Calculated properties

| crystal | symmetry | system | method | remark | result | expt. |
|---|---|---|---|---|---|---|
| Ag5VF8 | C2 | - | r²SCAN | - | largest spin moment on one atom 1.860 μB | - |
| CSi2 | P-3m1 | -0.75% uniaxial strain along [11-20] | MACE-MPA-0 (machine-learned potential) | - | energy relative to the unstrained cell 0.334 meV/atom; uniaxial stress, positive in tension -1.213 GPa | - |
| ZnAlInO4 | R3m | -1% biaxial strain in the (0001) plane | LDA | - | mean electron effective mass 0.25 electron masses | - |
| M-type LuTaO4 | C2/c | -1.5% biaxial strain in the (010) plane, other dimensions held | PBE | - | energy relative to the unstrained cell 8.221 meV/atom; mean in-plane stress, positive in tension -7.128 GPa | - |
| CrC | P-6m2 | on the lattice of WC | PBEsol | - | density of states within about 0.2 eV of the Fermi level 0.442 states/eV per atom; mean Fermi velocity 2.836 10⁵ m/s; largest spin moment on one atom 0.000 μB | - |
| rock salt ScN | Fm-3m | - | PBE | - | bulk modulus 199 GPa | bulk modulus 221 GPa (powder, synchrotron XRD in a diamond anvil cell to 53.9 GPa) |
| NiPt8Fe7 | Cmmm | - | PBEsol | - | formation energy -0.2 eV per atom | - |
| InAlSc4N6 | Pm | - | r²SCAN | doubtful | mean electron effective mass 0.42 electron masses | - |
| MoWSe2Te2 | Imm2 | +3% uniaxial strain along [001] | rSCAN | - | hole mass (harmonic mean over directions) 1.043 m_e | - |
| Al4TeSeS2 | P3m1 | - | PBE+D3(BJ) | - | lowest optical phonon at the zone centre (negative if imaginary) 23.69 cm⁻¹ | - |
| NbVTi2Si4 | Pmmm | - | r²SCAN | - | volume 14 Å³ per atom | - |
| Nb3Ta2N5 | C2/m | at 8 GPa | optB88-vdW | - | density of states within about 0.2 eV of the Fermi level 0.358 states/eV per atom | - |
| rock salt HfN | Fm-3m | -1.5% biaxial strain in the (001) plane | r²SCAN | - | density of states within about 0.2 eV of the Fermi level 0.286 states/eV per atom; mean Fermi velocity 11.34 10⁵ m/s; mean in-plane stress, positive in tension -11.65 GPa | - |
| PbMgS2 | R3m | at 4 GPa | LDA | - | theoretical smallest direct gap 1.484 eV | - |
| PdS2 | P-3m1 | - | r2SCAN+rVV10 | doubtful: it includes the strain energy of another functional's geometry | formation energy -0.3 eV per atom | PdS2 (Pbca): formation enthalpy -0.281 eV/atom (298 K) |
| SnO | - | atomically thin sheet, on the lattice of CdO | HSE06 | - | electron affinity 2.9 eV | - |